Simulation summary

OFR2 predicts that cubic TiW (space group Fd$\bar{3}$m) (constrained to the VW lattice) has a near-Fermi-level density of states (DOS, window half-width ≈ 0.2 eV) of 1.378 states/eV per atom and a mean Fermi speed of 4.471 10⁵ m/s.
r2SCAN gives 4H-zinc monosulfide (space group P6$_3$mc) (uniaxial strain ∥ [0001]: +0.5%) a volume per atom of 19.6 Å³/atom. In experiments on unstrained ZnS (4-layer polytype, P63mc), the volume is 19.81 Å³/atom (diffraction).
MGGAC gives trigonal BaRu$_2$O$_6$ (space group P$\bar{3}$1m) a calculated bandgap energy of 0.00 eV.
PET-MAD-S 1.6 (machine-learned potential) predicts that trigonal KLiCdO$_2$ (space group P3m1) has a volume per atom of 14.5 Å³/atom.